Simulation summary

Task: estimate the PET-OMAD-S (machine-learned potential) result for W2SrS6 in C2/m.
Answer: volume 23.1 Å³/atom

Q: What does r2SCAN give for Y4BSe2S in Cmmm?
A: The volume is 22.5 Å³/atom.

Q: What does r2SCAN give for InPdBa in C2/m?
A: The volume is 29.4 Å³/atom.

Task: estimate the PBEsol result for Al2Ga3N2SbP2 in Cm.
Answer: volume 17.0 Å³/atom

Task: estimate the r2SCAN result for AuBa2S2Cl in C2/m (remark: doubtful: the cells may differ in a second way, such as a distortion that only some of them made, so their differences needn't come from the stated change).
Answer: volume 33.4 Å³/atom

Q: What does r2SCAN give for Cu2I3 in Cc?
A: The volume is 31.0 Å³/atom.

Q: What does r2SCAN give for Os6WNb in P-3m1?
A: The volume is 14.7 Å³/atom.

Q: What does r2SCAN give for Al2InScN4 in P3m1?
A: The volume is 12.7 Å³/atom.

Task: estimate the PBEsol result for NiTaSi in Pnma.
Answer: volume 13.1 Å³/atom

Task: estimate the HSE06+D3(BJ) result for U2S3OCl4 in R3m.
Answer: volume 24.8 Å³/atom

Q: What does r2SCAN give for Ti2Sb2TeSe in Imm2?
A: The volume is 22.3 Å³/atom.

Q: What does PBEsol give for barium platinate (BaPtO3) in C2/m?
A: The volume is 15.1 Å³/atom.

Task: estimate the PBEsol result for Ag3Br3Cl2 in Cm.
Answer: volume 25.5 Å³/atom

Task: estimate the PET-OMat-S (machine-learned potential) result for Ir3Fe13 in P4/mmm.
Answer: volume 12.5 Å³/atom

Q: What does PET-OMAD-S (machine-learned potential) give for Au3In4Sb2 in Immm?
A: The volume is 24.2 Å³/atom.

Task: estimate the PET-OMat-S (machine-learned potential) result for In3Ru in P4_2/mnm.
Answer: volume 23.1 Å³/atom

Task: estimate the r2SCAN result for KRbSn2SO2 in C2/m.
Answer: volume 26.5 Å³/atom

Task: estimate the HSE06 result for orthorhombic potassium cyanide in Pmmn.
Answer: volume 23.1 Å³/atom

Task: estimate the vdW-DF3-opt2 result for HfZnLi2S4 in P-42m.
Answer: volume 21.2 Å³/atom

Task: estimate the PET-OMAD-S (machine-learned potential) result for TiMoGe2Si2 in F222.
Answer: volume 14.3 Å³/atom

Experiment gives LuVO4 (I41/amd) a volume of 12.80 Å³/atom (298 K, diffraction).
Task: estimate the PET-OMat-S (machine-learned potential) result for scheelite-type lutetium orthovanadate.
Answer: volume 11.6 Å³/atom

Task: estimate the PET-OMat-S (machine-learned potential) result for Cu3AgPd2 in P4/mmm.
Answer: volume 14.0 Å³/atom

Q: What does PBEsol give for In3YLa2S6 in C2/m?
A: The volume is 26.6 Å³/atom.

Q: What does HSE06 give for Al2CuNi3 in P4/mmm?
A: The volume is 11.5 Å³/atom.